Computed values

Al3BN2As2 [Cm, No. 8] was studied in r2SCAN, where its E_f equals -0.6 eV/atom. Within SevenNet-0 (machine-learned potential), Al4W3 [I4/mmm, No. 139] is found to have an incompressibility of 135 GPa. Within PBEsol, SnLa4P [P4/mmm, No. 123] is found to have an incompressibility of 54 GPa. Zn3BeS4 [P-4m2, No. 115] was studied in r²SCAN+D3(BJ) (remark: without LO-TO splitting), where its maximum zone-center phonon frequency (no LO-TO splitting) equals 573 cm-1. SrAg5 [F-43m] was studied in HISS (remark: without LO-TO splitting), where its maximum zone-center phonon frequency (no LO-TO splitting) equals 202 cm-1. CdAlLa2 [P4/mmm, No. 123] was studied in HSE06, where its C13 equals 41.61 GPa, its C33 equals 69.38 GPa, its C44 equals 42.29 GPa, its Poisson's ratio (Hill) equals 0.262, its polycrystalline P-wave velocity equals 3.768 km/s and its isotropic aggregate VS equals 2.139 km/s. Hf3InN [Pm-3m] was studied in LDA (remark: doubtful: it includes the strain energy of another functional's geometry), where its E_f equals -0.9 eV/atom. Within PBEsol, BaSi2 [P4_332, No. 212] (+1.5% uniaxial strain along [001]) is found to have a lowest zone-center optical phonon frequency (negative if imaginary) of 54.43 cm-1. LaRh2Zn3 [P6/mmm] was studied in PET-MAD-S 1.6 (machine-learned potential), where its incompressibility equals 104 GPa. AlB2-type NbB2 [P6/mmm] (+1.6% biaxial strain in the (10-10) plane) was studied in rev-vdW-DF2, where its calculated bandgap energy equals 0.0 eV. Experiment gives unstrained NbB2 (P6/mmm) a band gap of 0 eV (a metal, no gap). L12 Pd3Ti (-1.5% biaxial strain in the (111) plane) was studied in r2SCAN, where its lowest zone-center optical phonon frequency (negative if imaginary) equals 137.2 cm-1. CrB-type NbB (+1.6% biaxial strain in the (001) plane) was studied in r²SCAN+D3(BJ), where its volume equals 12 Å³/atom. Experimentally, unstrained NbB (Cmcm) has a volume of 11.39 Å³/atom (diffraction).